| compound | symmetry | case | functional | result | expt. |
|---|---|---|---|---|---|
| CZr2 | P-3m1 | - | r2SCAN meta-GGA | cell length a 3.331 Å; cell parameter along the c axis 5.452 Å; theoretical density 6.164 g/cm^3; mean NN distance 2.303 Å | - |
| Mg5S3Te2 | Immm | - | r2SCAN meta-GGA | cell length a 3.866 Å; length of lattice vector b 5.547 Å; cell parameter along the c axis 19.64 Å; theoretical density 3.730 g/cm^3; mean NN distance 2.657 Å | - |
| Cd2Hg2MgSe5 | I-4m2 | - | HSE06 hybrid DFT | cell length a 4.334 Å; cell parameter along the c axis 30.52 Å; theoretical density 6.055 g/cm^3; mean NN distance 2.641 Å; shortest Cd–neighbor distance in the first coordination shell 2.660 Å; longest Cd bond length in the first coordination shell 2.664 Å | - |
| Cu3O4Sr | Cmmm | - | r2SCAN meta-GGA | cell length a 5.469 Å; length of lattice vector b 10.92 Å; cell parameter along the c axis 3.559 Å; theoretical density 5.350 g/cm^3; mean NN distance 2.013 Å | - |
| Cd2O5U | C2/c | (001)-plane biaxial strain: +1% | r2SCAN meta-GGA | cell length a 11.76 Å; cell parameter along the c axis 7.978 Å; theoretical density 7.666 g/cm^3; mean NN distance 2.085 Å; shortest Cd–neighbor distance in the first coordination shell 2.174 Å; ε_⊥ (normal to the (001) plane) -1.598 % | - |
| NiP3Si2 | Imm2 | uniaxial strain ε = +3% along [001] | r2SCAN meta-GGA | cell length a 3.471 Å; length of lattice vector b 10.97 Å; cell parameter along the c axis 5.444 Å; theoretical density 3.329 g/cm^3; mean NN distance 2.220 Å; shortest Si–neighbor distance in the first coordination shell 2.261 Å | NiP3Si2 (Imm2): a = 3.505, b = 11.071, c = 5.307 Å (X-ray diffraction, on the paper's own axes) |
| CCl4 | Fdd2 | - | r2SCAN+D3(BJ) | cell length a 10.54 Å; length of lattice vector b 18.70 Å; cell parameter along the c axis 5.298 Å; theoretical density 1.958 g/cm^3; mean NN distance 1.768 Å | - |
| MoReS4 | P-6m2 | under 1.5 GPa pressure | r2SCAN+rVV10 | cell length a 3.186 Å; cell parameter along the c axis 11.97 Å; theoretical density 6.478 g/cm^3; mean NN distance 2.396 Å; shortest S–neighbor distance in the first coordination shell 2.386 Å; longest S bond length in the first coordination shell 2.406 Å | - |
| Nb2O5 | P-1 | - | HSE06+D3 | cell length a 3.811 Å; length of lattice vector b 5.207 Å; cell parameter along the c axis 5.564 Å; theoretical density 4.766 g/cm^3; mean NN distance 1.888 Å; shortest O–neighbor distance in the first coordination shell 1.843 Å | Nb2O5 (phase not stated): density 4.6 g/cm³ (given as specific gravity) |
| C2CuN3 | Pnma | (001)-plane biaxial strain: +1% | r2SCAN meta-GGA | cell length a 15.51 Å; length of lattice vector b 3.513 Å; cell parameter along the c axis 6.026 Å; theoretical density 2.621 g/cm^3; mean NN distance 1.296 Å; shortest Cu–neighbor distance in the first coordination shell 1.807 Å | - |
| Bi2BrClO2 | - | two-dimensional (2D) nanosheet | r2SCAN meta-GGA | cell length a 3.892 Å; mean NN distance 2.591 Å; separation of the outermost nuclei along the surface normal 5.518 Å; shortest Bi–neighbor distance in the first coordination shell 2.320 Å; longest Bi bond length in the first coordination shell 2.320 Å | - |
| Ag6GeO8S | I4_1/amd | (001)-plane biaxial strain: +0.5% | r2SCAN meta-GGA | cell length a 7.014 Å; cell parameter along the c axis 18.16 Å; theoretical density 6.541 g/cm^3; mean NN distance 1.861 Å; shortest Ge–neighbor distance in the first coordination shell 1.767 Å; longest Ge bond length in the first coordination shell 1.767 Å | unstrained Ag6GeO8S (I41/amd): a = 7.149, c = 18.063 Å (diffraction) |